[GGA-PBE] L12 VPt3: E_form = -0.43 eV/atom; vs observed: VPt3 (I4/mmm): formation enthalpy -110 kJ/mol (direct synthesis calorimetry at 1473 K)
[r²SCAN+rVV10] Li2 O8 Pd3 S1 in R-3m: E_form = -0.94 eV/atom
[GGA-PBEsol] Be1 Ge1 Sb2 in R3m: E_form = 0.15 eV/atom
[GGA-PBEsol] Al1 As4 Ga6 P3 in R3m: E_form = -0.36 eV/atom
[GGA-PBE] C1 Ni1 Pb1 in F-43m: E_form = 1.52 eV/atom
[PET-OMat-S (machine-learned potential)] N2 Sc1 Y1 in C2/m: E_form = -1.82 eV/atom
[GGA-PBE] NiS in Fm-3m: E_form = -0.22 eV/atom; vs observed: NiS (phase not stated): formation enthalpy -20.4 kcal/mol (298 K)
[vdW-DF-C09] Pt1 Si1 V1 in P-62m (remark: not the ground state; doubtful: it includes the strain energy of another functional's geometry): E_form = -0.59 eV/atom
[LDA] Al1 As2 In3 P2 in R3m (remark: doubtful: it includes the strain energy of another functional's geometry): E_form = -0.24 eV/atom
[PET-OMAD-S (machine-learned potential)] Ga3PAs2 in P3m1: E_form = -0.33 eV/atom
[SevenNet-0 (machine-learned potential)] cubic SrSnO3: E_form = -2.22 eV/atom
[GGA-PBE] Co3 Ni1 Si4 in R3: E_form = -0.57 eV/atom